TaReSe4 in P-6m2; PBE+D3(BJ); total magnetic moment per atom: 0.06 Bohr magnetons per atom
TaV3O8 in Amm2; DFT (LDA); total magnetic moment per atom: 0.32 Bohr magnetons per atom
CoCuAl in Imma, at 12 GPa; DFT-PBEsol; total magnetic moment per atom: 0.28 Bohr magnetons per atom
Gd$_2$Re$_2$O$_7$Br$_2$ in C2/m; PBE+U; total magnetic moment per atom: 1.14 Bohr magnetons per atom
NaLiMn$_4$S$_8$ in F-43m, under biaxial strain of +1% in the (110) plane; DFT-PBEsol; total magnetic moment per atom: 0.72 Bohr magnetons per atom
Ti$_2$CrN$_3$ in C2/c; DFT-PBE; total magnetic moment per atom: 0.32 Bohr magnetons per atom
fcc nickel; LDA (VWN); total magnetic moment per atom: 0.59 Bohr magnetons per atom; vs observed: saturation moment per atom 0.605 μB
CoAgCuPd in P3m1; DFT-PBE; total magnetic moment per atom: 0.49 Bohr magnetons per atom
LaTiAl$_2$O$_6$ in P-3m1; DFT-PBE; total magnetic moment per atom: 0.10 Bohr magnetons per atom
Mg$_2$MnAlO$_5$ in Ima2; DFT-r2SCAN; total magnetic moment per atom: 0.44 Bohr magnetons per atom
CdMoCl$_6$ in R-3m; DFT-PBE; total magnetic moment per atom: 0.25 Bohr magnetons per atom
NiMn2Zn in P4/mmm; DFT-r2SCAN; total magnetic moment per atom: 2.08 Bohr magnetons per atom
Fe$_2$Ag$_4$GaSi in R-3m; DFT-PBE; total magnetic moment per atom: 0.76 Bohr magnetons per atom
Cu$_4$Mn in R-3m, pressurized to 4.5 GPa; DFT (LDA); total magnetic moment per atom: 0.41 Bohr magnetons per atom
cobalt in Fd-3m; WC; total magnetic moment per atom: 1.73 Bohr magnetons per atom; vs observed: Co (P63/mmc): saturation moment per atom 1.71 μB
IrRhCo$_2$ in P3m1; DFT-PBE; total magnetic moment per atom: 0.85 Bohr magnetons per atom
FeNiCl$_4$ in C2/m; vdW-DF-cx; total magnetic moment per atom: 1.00 Bohr magnetons per atom
Gd$_2$SiWO$_8$ in I-4, pressurized to 8 GPa; DFT-PBEsol; total magnetic moment per atom: 1.17 Bohr magnetons per atom
Fe$_2$CoNi in P4/mmm; DFT-PBE; total magnetic moment per atom: 1.77 Bohr magnetons per atom
MnCo7 in P4/mmm, +1% biaxial strain in the (001) plane; DFT-PBEsol; total magnetic moment per atom: 1.86 Bohr magnetons per atom
cubic perovskite lanthanum cobaltite, pressurized to 7.5 GPa; WC (remark: doubtful); total magnetic moment per atom: 0.30 Bohr magnetons per atom; vs observed: LaCoO3 (phase not stated): saturation moment per atom 0.12 μB (10 K, tensile-strained epitaxial film on LSAT(110), magnetization curve)
GdCo$_3$Ga$_9$ in R32; PBE+U; total magnetic moment per atom: 0.00 Bohr magnetons per atom
BiRuFe2O6 in R3; WC; total magnetic moment per atom: 0.10 Bohr magnetons per atom
Pt3NiV2Si2 in Pm; DFT-PBEsol; total magnetic moment per atom: 0.06 Bohr magnetons per atom
SrCr$_2$O$_4$ in Pmn2$_1$; DFT-r2SCAN; total magnetic moment per atom: 0.00 Bohr magnetons per atom
MnPd2Li in Fm-3m, on the lattice of MnPd2Sb; MS2; total magnetic moment per atom: 1.19 Bohr magnetons per atom
FeCoB in Ima2; DFT (LDA); total magnetic moment per atom: 0.92 Bohr magnetons per atom
ScBiRu2O6 in R3; PBE+U; total magnetic moment per atom: 0.18 Bohr magnetons per atom
praseodymium cuprate in I4/mmm; LDA (VWN); total magnetic moment per atom: 0.50 Bohr magnetons per atom
Cr5Te8 in P-3m1; DFT-PBE; total magnetic moment per atom: 1.10 Bohr magnetons per atom; vs observed: CrTe1.6 (alloy, C2/m): saturation moment per atom 0.9231 μB (saturation magnetization)
BaV$_4$P$_4$ in Cmce; DFT-PBE; total magnetic moment per atom: 0.00 Bohr magnetons per atom
manganese dioxide in P4$_2$nm, +3% equibiaxial strain in (001), other strain components zero; DFT-r2SCAN; total magnetic moment per atom: 0.00 Bohr magnetons per atom